Within DFT (r2SCAN), ScInAl2N4 (R-3m) is found to have a lowest ω_opt(Γ) (< 0 if imaginary) of 120.2 cm^-1 and a κL (⊥ c, 300 K) of 13.00 W/mK.
VCrB2 (Amm2, orthorhombic) (at 5 gigapascals) was studied in HSE12s, where its lowest ω_opt(Γ) (< 0 if imaginary) equals 294.5 cm^-1.
InGe2Sb (I-42d, tetragonal) was studied in SevenNet-l3i5 (machine-learned potential), where its lowest ω_opt(Γ) (< 0 if imaginary) equals 28.83 cm^-1.
Within hybrid DFT (HSE06), FeAl (Pm-3m) (remark: doubtful: the run may have ended in a false, metastable or unconverged electronic or spin state) is found to have a V/N of 11.4 Å^3/atom. As measured, it has a volume of 12.32 Å³/atom (diffraction).